[SevenNet-0 (machine-learned potential)] orthorhombic Lu3NbO7 [Cmcm, #63]: volume per atom = 12.6 Å³/atom
[SevenNet-l3i5 (machine-learned potential)] monoclinic O7Sr2Ta2 [C2/m, #12]: volume per atom = 18.3 Å³/atom [experimental value: O7Sr2Ta2 (Cmc21): volume 13.84 Å³/atom (diffraction)]
[MACE-MPA-0 (machine-learned potential)] monoclinic CsHSe [P2_1/m, #11]: volume per atom = 32.9 Å³/atom
[HISS] monoclinic Ba7CaPb16 [Pm, #6]: volume per atom = 37.8 Å³/atom
[DFT (r2SCAN)] tetragonal Rh4TiZr3 [P4/mmm, #123]: volume per atom = 16.9 Å³/atom
[r2SCAN-L] monoclinic AgO2Pt [P2/m, #10]: volume per atom = 13.9 Å³/atom
[r2SCAN+rVV10] ScAlO3 [P21/m]: volume per atom = 11.8 Å³/atom [experimental value: ScAlO3 (Pnma): volume 9.30 Å³/atom (293 K, diffraction)]
[DFT (r2SCAN)] monoclinic FeO4Ta [C2/m, #12]: volume per atom = 12.8 Å³/atom
[PET-OMAD-S (machine-learned potential)] Ru2AlSi [P4/mmm]: volume per atom = 12.6 Å³/atom
[DFT (r2SCAN)] rhombohedral Cd2Se3TeZn2 [R3m, #160]: volume per atom = 27.2 Å³/atom
[PET-MAD-S 1.6 (machine-learned potential)] orthorhombic Ba3CaSe3Te [Amm2, #38]: volume per atom = 35.5 Å³/atom
[Stillinger-Weber (force field)] monoclinic Cd5S3Se2 [Cm, #8]: volume per atom = 25.9 Å³/atom
[PET-MAD-S 1.6 (machine-learned potential)] Ra2TeF2 [I4/mmm]: volume per atom = 31.1 Å³/atom
[PET-OMat-S+D3(BJ) (machine-learned potential)] monoclinic H3I6ScY2 [Cm, #8]: volume per atom = 24.7 Å³/atom
[hybrid DFT (HSE06)] orthorhombic MgSc5SnZr [Amm2, #38]: volume per atom = 23.4 Å³/atom
[DFT (r2SCAN)] Mg2Cd4S5Te [Cm]: volume per atom = 26.1 Å³/atom
[DFT (r2SCAN)] ThCr2Si2-type GdIr2Si2 (remark: not the ground state): volume per atom = 16.6 Å³/atom
[DFT (r2SCAN)] triclinic GeIn4S10Si [P1, #1]: volume per atom = 28.0 Å³/atom
[hybrid DFT (HSE06)] monoclinic Ag6CsRbS4 [C2/m, #12]: volume per atom = 32.7 Å³/atom
[hybrid DFT (HSE06)] orthorhombic MgSe2Zn [Pna2_1, #33]: volume per atom = 24.8 Å³/atom
[r2SCAN+D3(BJ)-ATM] double perovskite Ca2MgO6W: volume per atom = 11.5 Å³/atom [experimental value: volume 11.60 Å³/atom (293 K, diffraction)]
[MACE-MPA-0 (machine-learned potential)] tetragonal Hf3MoRu2 [P4/mmm, #123]: volume per atom = 17.6 Å³/atom
[hybrid DFT (HSE06)] monoclinic CdMgTe5Zn3 [Cm, #8]: volume per atom = 31.1 Å³/atom
[SG4] wurtzite AlN [P63mc]: volume per atom = 10.4 Å³/atom [experimental value: volume 10.43 Å³/atom (diffraction)]
[DFT (r2SCAN)] orthorhombic BaCuScTe3 [Cmcm, #63]: volume per atom = 29.6 Å³/atom
[DFT (PBEsol)] monoclinic C3N2Zr8 [C2/m, #12]: volume per atom = 15.2 Å³/atom
[DFT (PBEsol)] tetragonal AgCsF3 [I4/mcm, #140]: volume per atom = 17.1 Å³/atom [experimental value: volume 17.94 Å³/atom (diffraction)]
[MACE-MPA-0+D3(BJ) (machine-learned potential)] monoclinic HfPtS2Se4Sn [Cm, #8]: volume per atom = 22.6 Å³/atom
[DFT-LDA] orthorhombic NTi2Zn [Cmcm, #63]: volume per atom = 12.0 Å³/atom
[DFT (r2SCAN)] cubic AlCoHfRu [F-43m, #216]: volume per atom = 14.3 Å³/atom
[PET-MAD-S 1.6 (machine-learned potential)] tetragonal LaPt2SiZn [P4/nmm, #129]: volume per atom = 18.7 Å³/atom
[PET-OMat-S (machine-learned potential)] orthorhombic C3Si2Ta [Cmc2_1, #36]: volume per atom = 11.4 Å³/atom